GeBi3SbSe7 in P3m1, no. 156 | PBE0@PBE (remark: doubtful: the step to a band edge, which was taken from another method's bands, may not hold here) | calculated lowest direct band-gap energy E_dir: 0.969 eV
zinc blende ZnS in F-43m, no. 216 | GW (G₀W₀@PBE) | calculated lowest direct band-gap energy E_dir: 3.103 eV; vs experiment: band gap 3.68 eV (cubic, 298 K)
ordered Mg0.5Zn0.5O in R-3m, no. 166, -3% isotropic strain within the (0001) plane | PBEsol | calculated lowest direct band-gap energy E_dir: 3.053 eV; vs experiment: Mg0.5Zn0.5O (alloy, P63mc): band gap 4.5 eV (film)
TiPbO3 in R3m, no. 160 | PBE | calculated lowest direct band-gap energy E_dir: 2.162 eV
As4S3Se3, sheet, on the lattice of Sb4S3Se3 | HSE06@PBE | calculated lowest direct band-gap energy E_dir: 1.072 eV
ZnMgY4Se8 in F-43m, no. 216, pressurized to 0.5 GPa | PBE0@PBE | calculated lowest direct band-gap energy E_dir: 2.251 eV
BaTiO3 in Amm2, +2% biaxial strain in the (001) plane | PBE0 | calculated lowest direct band-gap energy E_dir: 4.664 eV; vs experiment: unstrained BaTiO3 (tetragonal, P4mm): smallest direct gap 3.05 eV (single crystal, 298 K, from k^2 extrapolation, optical absorption edge)
Cu3CsO2 in P-3m1, no. 164 | HSE06 | calculated lowest direct band-gap energy E_dir: 2.911 eV
ZnO in P63/mmc | rev-vdW-DF2 | calculated lowest direct band-gap energy E_dir: 0.695 eV; vs experiment: ZnO (P63mc): band gap 3.37 eV (powder, 10 K, photoluminescence)
Cd2SSe in Cm | HSE06@PBE | calculated lowest direct band-gap energy E_dir: 1.689 eV
Rb2FBr in P4/mbm, no. 127 | PBE | calculated lowest direct band-gap energy E_dir: 3.587 eV
ordered SnS0.75Se1.25 in Cm, no. 8 | HSE06@PBE | calculated lowest direct band-gap energy E_dir: 1.393 eV
Al2B2N3P in Pmm2, no. 25 | PBE | calculated lowest direct band-gap energy E_dir: 1.637 eV
Al3YLa2O9 in Cmmm, no. 65, +1.6% isotropic strain within the (001) plane | HSE06@PBE | calculated lowest direct band-gap energy E_dir: 5.042 eV
CsCdBr3 in P63/mmc | HSE06@PBE | calculated lowest direct band-gap energy E_dir: 3.960 eV; vs experiment: optical gap 4.1 eV (experimental value quoted from earlier work)
TiRb2F6 in P-3m1, no. 164, constrained to the Rb2HfF6 lattice | HSE03 | calculated lowest direct band-gap energy E_dir: 6.616 eV
ZrPCl in P3m1, no. 156, +1.6% biaxial strain parallel to (0001), zero out-of-plane strain | HSE06@PBE | calculated lowest direct band-gap energy E_dir: 2.823 eV
ScCuNa2F6 in Fm-3m, no. 225 | r2SCANh | calculated lowest direct band-gap energy E_dir: 1.451 eV
rock salt LiCl, pressurized to 1.5 GPa | GW (G₀W₀@PBE) | calculated lowest direct band-gap energy E_dir: 9.376 eV; vs experiment: LiCl (NaCl structure, Fm-3m) at ambient pressure: band gap 9.4 eV
cubic FeVSb | PBE | calculated lowest direct band-gap energy E_dir: 0.939 eV
CaRb2H2Cl2 in P4/mmm, no. 123 | HSE06 | calculated lowest direct band-gap energy E_dir: 4.949 eV
BiNaF6 in Fm-3m, no. 225 | GLLB-SC | calculated lowest direct band-gap energy E_dir: 6.132 eV
Rb2Te in P6_3/mmc, no. 194 | GW (G₀W₀@PBE) | calculated lowest direct band-gap energy E_dir: 2.959 eV
ordered Ge0.25Si0.75O2 in C2/m, no. 12, +1.5% biaxial strain parallel to (100), zero out-of-plane strain | HSE06@PBE | calculated lowest direct band-gap energy E_dir: 5.438 eV
PdAg2P2O7 in C2/c, no. 15, +2% isotropic strain within the (010) plane | HSE06@PBE | calculated lowest direct band-gap energy E_dir: 3.129 eV
AlBP2, sheet | HSE06@PBE | calculated lowest direct band-gap energy E_dir: 2.479 eV
ZnCd2STe2 in Imm2, no. 44, +2% isotropic strain within the (001) plane | GLLB-SC | calculated lowest direct band-gap energy E_dir: 1.595 eV
vacancy-ordered double perovskite SnRb2Br6 in Fm-3m, no. 225, -2.25% biaxial strain parallel to (001), zero out-of-plane strain | HSE06@PBE | calculated lowest direct band-gap energy E_dir: 2.126 eV
Sn3N4 in P31c, +1.2% uniaxial strain along [1-100] | PBEsol | calculated lowest direct band-gap energy E_dir: 0.259 eV; vs experiment: unstrained Sn3N4 (γ, spinel, Fd-3m): band gap 1.55 eV
zinc blende ZnSe | PBEsol | calculated lowest direct band-gap energy E_dir: 1.232 eV; vs experiment: band gap 2.71 eV (298 K)
PtHfS4 in C2/m, no. 12 | HSE06 | calculated lowest direct band-gap energy E_dir: 1.769 eV
SiO2 in Pccn, no. 56, +3% isotropic strain within the (100) plane | r2SCAN | calculated lowest direct band-gap energy E_dir: 6.082 eV; vs experiment: unstrained SiO2 (P42/mnm): optical gap 8.75 eV (single crystal, 290 K, optical absorption threshold)